DFT results

Formula	Symmetry	Method	Result	observed
Cs4MgCdPb2	#12	r2SCAN + spin-orbit coupling	spin-orbit-induced spin splitting in the valence band 0.00 meV; VB spin-splitting coefficient α 0.00 eV Å; spin-splitting energy ΔE (CB) 0.00 meV; k-linear conduction-band spin-splitting coefficient 0.00 eV Å	-
V5W4Cr	P4/mmm	DFT-r2SCAN	normalized volume derivative of the magnetic moment, (V/M)(dM/dV) 7.38; bulk modulus of elasticity 222 GPa	-
Cs3K3SrI8	R-3m	r2SCAN+rVV10	Cs 5p orbital occupancy per atom 6.0; band center ε_5p − E_VBM of occupied Cs states -6.96 eV; K 3p orbital occupancy per atom 6.0; band center ε_3p − E_VBM of occupied K states -12.23 eV; I 5p orbital occupancy per atom 5.8; band center ε_5p − E_VBM of occupied I states -0.54 eV	-
Mg2Pt5Au	#55	DFT-r2SCAN	interband imaginary permittivity ε″ at 0.5 eV 90; interband imaginary permittivity ε″ at 0.75 eV 44; interband imaginary permittivity ε″ at 1 eV 30; interband imaginary permittivity ε″ at 1.25 eV 27; interband imaginary permittivity ε″ at 1.5 eV 26; interband imaginary permittivity ε″ at 2 eV 31	-
Sc2Al2Ge2C	I4/mmm	DFT-r2SCAN	mean Sc Bader volume 11.3 Å3; mean Al Bader volume 5.7 Å3; mean Ge Bader volume 30.8 Å3; mean C Bader volume 17.1 Å3	-
Ca2CuIrO6	P-1	r2SCAN+U	cell volume per atom 12 Å3/atom	-
CuAm2(SO4)2(TeO3)2	P-1	DFT-HSE06	calculated E_gap 3.4 eV	-
K6CdTe4	#186	DFT-HSE06	calculated smallest valence-to-conduction band separation at the same k-point 2.38 eV; calculated SOC-corrected band gap 2.20 eV; calculated minimum direct band gap with spin-orbit coupling 2.20 eV	band gap = 2.51 eV (powder, optical)
ScCoRuP2	#119	DFT-r2SCAN	formation enthalpy -1.0 eV/atom	-
BaSrYBiO6	#16	r2SCAN shifted to the HSE06 gap	photon energy hν at the 1 per micron onset of direct absorption 4.12 eV; calculated onset–gap separation (E_onset − E_gap) 0.40 eV; photon energy hν at the 10 per micron onset of direct absorption 4.50 eV; α_direct at λ = 589 nm 0.00 per μm; limiting efficiency of a 0.5-micrometre-thick solar cell based on the direct absorption spectrum 0.0 %	-
C10H14N2O4	#2	r2SCAN + spin-orbit coupling	SOC-corrected r2SCAN band gap 1.43 eV	-
RbNa2CeCl6	#146	r2SCAN+U	band center ε_3p − E_VBM of occupied Cl states -2.83 eV	-